crystal  symmetry  case  lab value  theory  remark  result
diamond cubic Si  -  -  shear modulus 68.1 GPa (treated as isotropic solid), Young's modulus 165 GPa (bulk), C11 166 GPa (single crystal, 300 K), C12 63.5 GPa (diamond, single crystal, 298 K, p-type, 160 ohm cm, Debye-Sears effect), C44 79 GPa (298 K)  GFN1-xTB (tight binding)  -  shear modulus (Hill average) 47.11 GPa; Young's modulus (Hill average) 119.1 GPa; elastic constant C11 129.4 GPa; elastic constant C12 61.31 GPa; elastic constant C44 58.54 GPa
Hf2Ti5IrSi8  Pm  -  -  PET-OMat-S (machine-learned potential)  -  shear modulus (Hill average) 79.79 GPa; Young's modulus (Hill average) 203.8 GPa; Poisson's ratio (Hill average) 0.277; longitudinal speed of sound in a polycrystal 6.142 km/s; transverse speed of sound in a polycrystal 3.410 km/s; elastic Debye temperature 455.3 K
Pb2In2O5  Ima2  -  -  SevenNet-0+D3(BJ) (machine-learned potential)  -  shear modulus (Hill average) 29.09 GPa; Young's modulus (Hill average) 77.10 GPa; Poisson's ratio (Hill average) 0.325; longitudinal speed of sound in a polycrystal 3.709 km/s; transverse speed of sound in a polycrystal 1.887 km/s; elastic Debye temperature 248.0 K
Ba1 Cd1 O1 S1  Cmcm, #63  -  -  MACE-MPA-0 (machine-learned potential)  -  shear modulus (Hill average) 18.83 GPa; Young's modulus (Hill average) 50.84 GPa; Poisson's ratio (Hill average) 0.350; longitudinal speed of sound in a polycrystal 3.848 km/s; transverse speed of sound in a polycrystal 1.849 km/s; elastic Debye temperature 219.4 K
cubic SrZrO3  -  -  SrZrO3 (perovskite, Pnma): Young's modulus 170 GPa  PBE  -  shear modulus (Hill average) 91.05 GPa; Young's modulus (Hill average) 227.8 GPa; elastic constant C11 311.4 GPa; elastic constant C12 72.71 GPa; elastic constant C44 75.90 GPa
GaN  Fm-3m  on the lattice of ScN  unstrained GaN (P63mc): shear modulus 123 GPa (isotropic average of measured elastic constants), Young's modulus 295 GPa (nanoindentation), Poisson's ratio 0.18 (single crystal, 298 K)  PET-OMAD-S (machine-learned potential)  -  shear modulus (Hill average) 61.30 GPa; Young's modulus (Hill average) 147.9 GPa; elastic constant C11 96.97 GPa; elastic constant C12 77.57 GPa; elastic constant C44 160.8 GPa; Poisson's ratio (Hill average) 0.207
P1 Te3 Y4  Pm-3m, #221  -  -  optB88-vdW  -  shear modulus (Hill average) 33.95 GPa; Young's modulus (Hill average) 87.72 GPa; elastic constant C11 176.9 GPa; elastic constant C12 16.87 GPa; elastic constant C44 17.47 GPa
As5 In6 P1  P3m1, #156  -  -  PBEsol  -  shear modulus (Hill average) 26.23 GPa; Young's modulus (Hill average) 68.23 GPa; elastic constant C11 97.45 GPa; elastic constant C12 39.97 GPa; elastic constant C13 33.61 GPa; elastic constant C33 104.3 GPa
cubic HfO2  Fm-3m, #225  -  HfO2 (P21/c): shear modulus 109.2 GPa (powder, sonic resonance at room temperature); HfO2 (monoclinic, P21/c): Young's modulus 240 GPa (298 K)  vdW-DF-cx+U  -  shear modulus (Hill average) 119.0 GPa; Young's modulus (Hill average) 311.0 GPa; elastic constant C11 589.5 GPa; elastic constant C12 108.6 GPa; elastic constant C44 71.13 GPa
Fe1 Ni2 Pt1  R-3m, #166  -  -  EAM (force field)  -  shear modulus (Hill average) 51.86 GPa; Young's modulus (Hill average) 140.6 GPa; elastic constant C11 257.1 GPa; elastic constant C12 132.9 GPa; elastic constant C13 102.8 GPa; elastic constant C33 268.9 GPa
wurtzite AlSb  P63mc, #186  -  AlSb (F-43m): shear modulus 31.9 GPa; AlSb (zincblende, F-43m): Young's modulus 79.4 GPa (isotropic polycrystal average)  RPBE  -  shear modulus (Hill average) 29.72 GPa; Young's modulus (Hill average) 73.82 GPa; elastic constant C11 90.66 GPa; elastic constant C12 29.88 GPa; elastic constant C13 20.98 GPa
As2 Ca1 Cd2  P-3m1, #164  -  -  PET-MAD-S 1.6 (machine-learned potential)  -  shear modulus (Hill average) 30.18 GPa; Young's modulus (Hill average) 75.91 GPa; elastic constant C11 101.6 GPa; elastic constant C12 34.72 GPa; elastic constant C13 27.58 GPa; elastic constant C33 88.72 GPa
Co1 Ni1 Pt2 Si4  Pm, #6  -  -  SevenNet-0 (machine-learned potential)  -  shear modulus (Hill average) 41.78 GPa; Young's modulus (Hill average) 115.9 GPa; Poisson's ratio (Hill average) 0.387; longitudinal speed of sound in a polycrystal 4.921 km/s; transverse speed of sound in a polycrystal 2.111 km/s; elastic Debye temperature 296.6 K
Al1 Cu1 O2  P3m1, #156  -  -  SevenNet-0 (machine-learned potential)  -  shear modulus (Hill average) 25.04 GPa; Young's modulus (Hill average) 70.14 GPa; elastic constant C11 184.0 GPa; elastic constant C12 107.0 GPa; elastic constant C13 86.11 GPa; elastic constant C33 144.8 GPa
B4SbAs2P  P-42m  -  -  GFN1-xTB (tight binding)  -  shear modulus (Hill average) 114.2 GPa; Young's modulus (Hill average) 271.9 GPa; elastic constant C11 264.1 GPa; elastic constant C12 87.73 GPa; elastic constant C13 87.30 GPa; elastic constant C33 262.6 GPa
t-Se  -  -  shear modulus 9.2 GPa (hexagonal, 300 K, Voigt-Reuss-Hill average of measured single-crystal constants), Young's modulus 23.4 GPa (hexagonal, isotropic average of single-crystal elastic constants, ultrasonics), C11 18.7 GPa (hexagonal, single crystal, 300 K), C12 7.1 GPa (hexagonal, single crystal, 300 K), C13 26.2 GPa (hexagonal, single crystal, 300 K)  optB88-vdW  doubtful: it relaxed to a cell whose proportions differ from the given one's by over 8%  shear modulus (Hill average) 14.86 GPa; Young's modulus (Hill average) 37.04 GPa; elastic constant C11 30.08 GPa; elastic constant C12 9.86 GPa; elastic constant C13 23.50 GPa
Fe3CoPt3Ni5  Pmm2  -  -  PET-OMat-S (machine-learned potential)  -  shear modulus (Hill average) 92.37 GPa; Young's modulus (Hill average) 228.9 GPa; Poisson's ratio (Hill average) 0.239; longitudinal speed of sound in a polycrystal 4.671 km/s; transverse speed of sound in a polycrystal 2.735 km/s; elastic Debye temperature 390.2 K
Pd1 Pt1 V6  Pm-3, #200  -  -  MACE-MPA-0 (machine-learned potential)  -  shear modulus (Hill average) 74.68 GPa; Young's modulus (Hill average) 196.6 GPa; elastic constant C11 290.1 GPa; elastic constant C12 122.3 GPa; elastic constant C44 69.11 GPa
InTe  Immm  -  InTe (I4/mcm): Debye temperature 169 K (single crystal, calorimetric, T^3 term of the specific heat)  PBEsol  doubtful  shear modulus (Hill average) 25.07 GPa; Young's modulus (Hill average) 64.28 GPa; Poisson's ratio (Hill average) 0.282; longitudinal speed of sound in a polycrystal 3.451 km/s; transverse speed of sound in a polycrystal 1.902 km/s; elastic Debye temperature 205.3 K
monoclinic InSe  -  -  -  PET-MAD-S 1.6+D3(BJ) (machine-learned potential)  -  shear modulus (Hill average) 16.32 GPa; Young's modulus (Hill average) 41.26 GPa; Poisson's ratio (Hill average) 0.264
bcc Fe  Im-3m, #229  -  shear modulus 82 GPa (α bcc), Young's modulus 211 GPa (bcc), C11 228 GPa (single crystal, 298 K, adiabatic), C12 136 GPa (bcc, single crystal, 300 K, adiabatic), C44 118 GPa (cubic, single crystal, 298 K, adiabatic)  MEAM (force field)  -  shear modulus (Hill average) 86.21 GPa; Young's modulus (Hill average) 221.9 GPa; elastic constant C11 242.3 GPa; elastic constant C12 139.0 GPa; elastic constant C44 121.5 GPa
CsRbGeI6  F-43m  -  -  PET-OMat-S (machine-learned potential)  -  shear modulus (Hill average) 3.50 GPa; Young's modulus (Hill average) 9.50 GPa; elastic constant C11 13.32 GPa; elastic constant C12 9.96 GPa; elastic constant C44 5.69 GPa
Al2NP  Ima2  -  -  r²SCAN  doubtful  shear modulus (Hill average) 69.84 GPa; Young's modulus (Hill average) 175.8 GPa; Poisson's ratio (Hill average) 0.259; Vickers hardness (empirical estimate) 10.54 GPa; longitudinal speed of sound in a polycrystal 8.848 km/s; transverse speed of sound in a polycrystal 5.047 km/s
Al1 Bi1 In1 P1  R3m, #160  -  -  PET-MAD-S 1.6 (machine-learned potential)  -  shear modulus (Hill average) 22.58 GPa; Young's modulus (Hill average) 59.09 GPa; elastic constant C11 77.22 GPa; elastic constant C12 34.85 GPa; elastic constant C13 34.21 GPa; elastic constant C33 106.6 GPa
Sn4 Ta3 Zr3  Amm2, #38  -  -  PET-OMat-S (machine-learned potential)  -  shear modulus (Hill average) 44.86 GPa; Young's modulus (Hill average) 120.4 GPa
Ga1 In1 Se1 Te1  R3m, #160  -  -  LDA  -  shear modulus (Hill average) 14.46 GPa; Young's modulus (Hill average) 37.03 GPa; elastic constant C11 70.62 GPa; elastic constant C12 20.66 GPa; elastic constant C13 14.68 GPa; elastic constant C33 32.37 GPa
ordered AlSb0.25As0.75  P-43m, #215  -  -  GFN1-xTB (tight binding)  -  shear modulus (Hill average) 13.57 GPa; Young's modulus (Hill average) 38.17 GPa; elastic constant C11 88.59 GPa; elastic constant C12 57.76 GPa; elastic constant C44 12.46 GPa
Al1 O4 Ta1  I41/amd, #141  -  -  PBEsol  -  shear modulus (Hill average) 98.50 GPa; Young's modulus (Hill average) 262.0 GPa; elastic constant C11 486.8 GPa; elastic constant C12 110.4 GPa; elastic constant C13 162.9 GPa
L12 LaPd3  Pm-3m, #221  -  -  CHGNet 0.3.0 (machine-learned potential)  -  shear modulus (Hill average) 16.68 GPa; Young's modulus (Hill average) 47.49 GPa; elastic constant C11 122.3 GPa; elastic constant C12 94.63 GPa; elastic constant C44 18.91 GPa; Poisson's ratio (Hill average) 0.424
FePI  Pmn21  -  -  revPBE  -  shear modulus (Hill average) 57.34 GPa; Young's modulus (Hill average) 140.8 GPa; Poisson's ratio (Hill average) 0.228; longitudinal speed of sound in a polycrystal 5.131 km/s; transverse speed of sound in a polycrystal 3.047 km/s
Mg2CdZnTe4  Pm  -  -  MACE-MPA-0 (machine-learned potential)  -  shear modulus (Hill average) 13.99 GPa; Young's modulus (Hill average) 37.20 GPa
S2 W1  P63/mmc, #194  -  S2 W1 (P63/mmc): Young's modulus 302.4 GPa (monolayer)  GFN1-xTB (tight binding)  -  shear modulus (Hill average) 36.82 GPa; Young's modulus (Hill average) 92.52 GPa; elastic constant C11 204.7 GPa; elastic constant C12 40.03 GPa; elastic constant C13 15.20 GPa